First-principles data

| formula | symmetry | system | functional | remark | atomic volume [A^3/atom] | measured |
|---|---|---|---|---|---|---|
| intermetallic CoAg2Cu | P2/m, monoclinic | biaxial ε∥ = -0.8%, (010) plane | PBEsol | - | 13.8 | - |
| yttrium indium nitride (YIn5N6) | P-3m1, trigonal | - | PBEsol | - | 12.9 | - |
| rutile (TiO2) | - | biaxial ε∥ = -2%, (001) plane | PBEsol | - | 10.1 | unstrained TiO2 (P42/mnm): volume 10.40 Å³/atom (diffraction) |
| GeSi3O8 | Pmmm | at 10 GPa | LDA | - | 7.9 | - |
| magnesium cadmium telluride (MgCdTe2) | P3m1, trigonal | - | PBEsol | - | 33.8 | - |
| TaW3Ag | Cm | - | PET-OMAD-S (machine-learned potential) | - | 16.2 | - |
| intermetallic FeCo2Pd | P4mm, tetragonal | - | SevenNet-0 (machine-learned potential) | - | 12.3 | - |
| Pt3NiO4 | R-3 | - | PBE+U | - | 11.8 | - |
| Mn2Sb | P4/nmm | - | PBEsol | not the ground state | 15.5 | volume 18.17 Å³/atom (diffraction) |
| scandium indium gallium oxide (Sc2InGaO6) | P-6m2, hexagonal | - | PBEsol | - | 12.0 | - |
| In5P4As | R3m, rhombohedral | - | GFN1-xTB (tight binding) | - | 26.9 | - |
| Ga2NAs | Cm, monoclinic | biaxial ε∥ = +0.5%, (001) plane | r2SCAN | - | 16.6 | - |
| Ti4CN3 | P4/mmm, tetragonal | under uniaxial strain of +1% in the [001] direction | GFN1-xTB (tight binding) | - | 9.4 | - |
| open-framework Si (Si24) | - | biaxial ε∥ = -1.5%, (100) plane | PBE | - | 21.5 | unstrained Si (Fd-3m): volume 20.02 Å³/atom (diffraction) |
| Al3Ga3WO12 | R3 | at 3 GPa | PBE | - | 9.7 | - |
| intermetallic LaFeIn2 | Cmmm, orthorhombic | - | MACE-MPA-0 (machine-learned potential) | - | 25.4 | - |